DFT results

Crystal; Space group; experiment; Theory; Result
orthorhombic YAlO₃; Pnma, no. 62; -; r2SCAN meta-GGA; "rigidity modulus 125.4 GPa; Young's modulus of elasticity 314 GPa"
trigonal Mn₃NiZnGa; P3m1, no. 156; -; r2SCAN meta-GGA; "maximum local magnetic moment 3.77 μ_B; magnetic polarization J 1.72 T; absolute DOS spin polarization at E_F 11 %; magnetic energy difference ΔE = E_other − E_FM (lowest-energy other order) 49 meV per magnetic atom"
rhombohedral MgGeO₃; R3c, no. 161; MgGeO3 (Pbca): optical gap 5.68 eV (polycrystal, 295 K, diffuse reflectance); HSE06 hybrid DFT; calculated band gap 4.6 eV
orthorhombic FeCo₂; Pnma, no. 62; -; GGA-PBE; ΔE_f 0.0 eV per atom
cubic Li₂MgGa; F4̄3m, no. 216; -; GGA-PBE; ΔE_f -0.2 eV per atom
beta-Mg₂Si; -; smallest direct gap 2.27 eV (antifluorite, E0 transition at k = 0, tentative assignment, electroreflectance); evGW0 from r2SCAN; minimum vertical QP gap in eigenvalue-only self-consistent GW with fixed W (evGW0) 2.70 eV
tetragonal Cl₂O; I4₁/amd, no. 141; -; r2SCAN+D4; lattice energy (E_latt) 40.3 kJ mol⁻¹
spinel MnO₂; -; MnO2 (phase not stated): formation enthalpy -521.26 kJ/mol (298 K); r2SCAN+U; ΔE_f -1.8 eV per atom
LiBe2(BO3)F2; P21; -; r2SCAN meta-GGA; calculated band gap 6.8 eV
KNbO3; Pm-3m; KNbO3 (orthorhombic, Amm2): bulk modulus 143 GPa (300 K, isothermal, Murnaghan fit to 12 GPa, high-pressure X-ray diffraction); r2SCAN meta-GGA; B_0 195 GPa
scheelite SrWO4; I41/a; formation enthalpy -1639 kJ/mol (298 K, Barin's thermochemical tables); r2SCANh; ΔE_f -2.9 eV per atom
monoclinic Li₂MnCrO₄; C2/m, no. 12; -; r2SCAN+U; "maximum local magnetic moment 3.35 μ_B; magnetic polarization J 0.00 T; magnetic energy difference ΔE = E_other − E_FM (lowest-energy other order) -37 meV per magnetic atom"